When Th2S3-type titanium sesquioxide is calculated with r²SCAN, the r2SCAN high-frequency relative permittivity is 16.71. In the lab, Ti2O3 (R-3c) shows an electronic permittivity of 31.2 (in the basal plane, IR reflectance oscillator fit). When ordered CdTe<sub>0.2</sub>Se<sub>0.8</sub> in P3m1 (temperature: 300, doping: 20) is calculated with scattering in proportion to the density of states in r²SCAN, the Seebeck coefficient α at 300 K for 10²⁰ cm⁻³ hole doping with relaxation time τ ∝ 1/DOS is 58 μV K⁻¹. We ran r²SCAN+rVV10 on Li2KPSe4 in I-42m, no. 121 and found that its crystallographic density D<sub>x</sub> is 3.42 g/cm^3, its energy relative to competing phases is -14 meV atom⁻¹ and its cohesive energy is 3.28 eV/atom. We ran r²SCAN on the (110) surface of HgZn26O27 in F-43m and found that its ionisation energy is 6.08 eV. When PaB<sub>12</sub> in Fm-3m is calculated with r²SCAN+rVV10, the ΔE<sub>f</sub> is -0.31 eV/atom. When BaB<sub>2</sub>Se<sub>6</sub> in Cmce is calculated with r²SCAN, the cell volume per atom is 25.7 Å^3/atom. As measured, it has a volume of 24.85 Å³/atom (diffraction). We ran r²SCAN on the (111) face of Pd<sub>5</sub>Si<sub>2</sub> in C2/c and found that its E<sub>ads</sub> of CO (r2SCAN) is -1.363 eV. When CdGaSbS in R3m is calculated with HSE, the calculated minimum vertical gap between the valence and conduction bands is 0.90 eV and the calculated SOC-corrected band gap is 0.68 eV. When TbSbTe in Pnma is calculated with r²SCAN, the cell volume per atom is 28.4 Å^3/atom. We ran r²SCAN on the (100) face of NbLa<sub>2</sub>O<sub>5</sub> in C2/m and found that its surface energy σ is 1.10 J/m^2. When Zn<sub>4</sub>Pd<sub>13</sub>Nd<sub>6</sub> in Im-3m is calculated with r²SCAN, the crystallographic density D<sub>x</sub> is 9.40 g/cm^3, the energy relative to competing phases is -39 meV atom⁻¹ and the density of states at the Fermi level is 0.33 per eV per atom. When KAlSb4 in Pnma is calculated with r²SCAN, the ΔE<sub>f</sub> is -0.33 eV/atom.